Computed values

| crystal | symmetry | system | functional | remark | result | expt. |
|---|---|---|---|---|---|---|
| GeBi₂Te₄ | No. 160 | -3% equibiaxial strain in (0001) | GFN1-xTB (tight binding) | - | mean atomic volume 27.9 Å3/atom | unstrained GeBi2Te4 (R-3m): volume 29.61 Å³/atom (diffraction) |
| ZrSn₂Se₆ | No. 12 | - | rev-vdW-DF2 | - | D_calc 5.677 g/cc; average nearest-neighbor distance 2.717 Å; lattice constant a 14.12 Å; lattice parameter b 3.827 Å; lattice constant c 8.909 Å; β (conventional cell) 102.9 deg | - |
| In₄Al₂P₅Sb | No. 6 | uniaxial [001] strain of -4.5% | PBE+D3(BJ) | - | reciprocal of the direction-averaged inverse hole effective mass 0.198 m_e; strain-induced change in total energy 17.05 meV atom⁻¹; uniaxial stress (tension positive) -4.745 GPa | - |
| Mg₂La | No. 194 | - | DFT (LDA) | - | mean atomic volume 25.7 Å3/atom | Mg2La (Fd-3m): volume 28.14 Å³/atom (diffraction) |
| Li₂H₆SeSO₁₀ | No. 1 | - | PBE0@PBE | - | theoretical bandgap energy 6.97 eV | - |
| Cs2RbTaO8 | I-42m | +1% biaxial strain in the (001) plane | DFT (LDA) | - | mean atomic volume 16.9 Å3/atom | - |
| delafossite CuScO2 | R-3m | - | WC | doubtful | reciprocal of the direction-averaged inverse hole effective mass 0.905 m_e | - |
| marcasite FeS2 | Pnnm | +1.6% uniaxial strain along [001] | DFT-r2SCAN | - | mean atomic volume 13.7 Å3/atom | unstrained FeS2 (Pnnm): volume 13.61 Å³/atom (diffraction) |